With N12, we obtain for ThSi2-type yttrium disilicide [I4_1/amd, No. 141] a density of states within about 0.2 eV of the Fermi energy of 0.434 states/eV per atom.

With r2SCANh, we obtain for CdCsF6Sc [P312, No. 149] a theoretical band gap E_g of 7.0 eV.

Calculations on TaW2Cu [Fm-3m] with DFT (PBEsol) (remark: without LO-TO splitting) yield a highest optical phonon frequency at Γ of 193 cm⁻¹.

With hybrid DFT (HSE06), we obtain for AlGa4N8ScY2 [Amm2, No. 38] (-1% uniaxial strain along [001]) a maximum first-shell bond length around scandium of 2.101 Å.

Calculations on WRhCoCu [F-43m] with WC yield a theoretical band gap E_g of 0.0 eV.

With MS-B86bl, we obtain for Ag3Hf [P4/nmm, No. 129] a density of states within about 0.2 eV of the Fermi energy of 0.419 states/eV per atom.

With BEEF-vdW, we obtain for BeCd3S3Te [Amm2, No. 38] a m_e* of 0.15 m_e.

Calculations on BaO3Sr3 [Imm2, No. 44] (-1% biaxial strain in the (001) plane) with hybrid DFT (HSE06) yield a theoretical band gap E_g of 0.7 eV.

Calculations on Cs2KRbSe6 [Cm] with DFT (r2SCAN) yield a harmonic average of the effective mass of holes over crystal directions of 2.465 m_e, a VRH shear modulus G of 7.89 GPa, an E_VRH of 20.07 GPa, a Poisson's ratio (Voigt–Reuss–Hill average) of 0.271 and a polycrystalline longitudinal sound velocity of 2.506 km/s.

Calculations on dihafnium silicide [I4/mcm, No. 140] with HSE12 yield a volume per atom of 19 Å3/atom.

With SCC-DFTB (tight binding), we obtain for Ag [Fm-3m] (-1.5% biaxial strain in the (111) plane) a volume per atom of 19 Å3/atom. Experimentally, unstrained Ag (Fm-3m) has a volume of 16.87 Å³/atom (diffraction).

With hybrid DFT (HSE06), we obtain for GaAl4P4As [R3m] a theoretical lowest direct bandgap of 2.741 eV, a harmonic average of the effective mass of holes over crystal directions of 0.344 m_e and a median of the energy distribution of optical transitions of 5.594 eV.

Calculations on Au8Pd3 [C2/m, No. 12] with DFT-LDA yield a density of states within about 0.4 eV of the Fermi energy of 0.311 states/eV per atom.

With DFT-LDA, we obtain for Ag2O2Pd [Immm, No. 71] (+2% biaxial strain in the (010) plane, other dimensions held) a lowest optical phonon frequency at Γ (imaginary shown as negative) of 17.20 cm⁻¹.

With hybrid DFT (HSE06), we obtain for Y4Au4SiGe3 [Cm] (-1.2% biaxial strain in the (010) plane) a theoretical band gap E_g of 0.0 eV.

Calculations on ZnCdSe4 [P21/c] with DFT (PBEsol) yield a density ρ of 6.181 g/cm3, an average nearest-neighbor distance of 2.483 Å, a unit cell dimension a of 6.416 Å, a unit-cell parameter b of 6.433 Å, a c of 6.428 Å and a conventional unit-cell parameter β of 91.03 deg.

Calculations on MoAl8 [I4/mmm] with hybrid DFT (HSE06) (remark: without LO-TO splitting) yield a highest optical phonon frequency at Γ of 341 cm⁻¹.

Calculations on Al4Hf5 [P6_3/mcm, No. 193] with MACE-MPA-0 (machine-learned potential) yield a B_0 of 114 GPa.

Calculations on palladium diselenide [P2_1/c, No. 14] (-3% biaxial strain in the (010) plane) with rVV10 yield a volume per atom of 22 Å3/atom. Experimentally, unstrained PdSe2 (Pbca) has a volume of 21.20 Å³/atom (diffraction).

With r2SCAN+D3(BJ)-ATM, we obtain for In2Ga2PSb3 [R-3m] a theoretical band gap E_g of 0.0 eV.

Calculations on Ti3Zr3VBi2 [P-62m] (on the lattice of Hf3Zr3VBi2) with HSE12 yield a theoretical band gap E_g of 0.0 eV.

With AM05, we obtain for NiPtSi2 [Pm, No. 6] (-1.6% biaxial strain in the (001) plane) a density of states within about 0.4 eV of the Fermi energy of 0.305 states/eV per atom.

With DFT (r2SCAN), we obtain for Ag6InNi3Sb [Cm, No. 8] (-1% uniaxial strain along [010]) a unit cell dimension a of 8.710 Å, a unit-cell parameter b of 4.021 Å, a c of 10.66 Å, a density ρ of 9.897 g/cm3, an average nearest-neighbor distance of 2.733 Å and a shortest Ni–neighbor distance in the first coordination shell of 2.688 Å.

Calculations on titanium(IV) carbide [Cmmm, No. 65] with DFT-LDA yield a density of states within about 0.2 eV of the Fermi energy of 0.298 states/eV per atom and a mean carrier speed at the Fermi energy of 5.020 10⁵ m/s.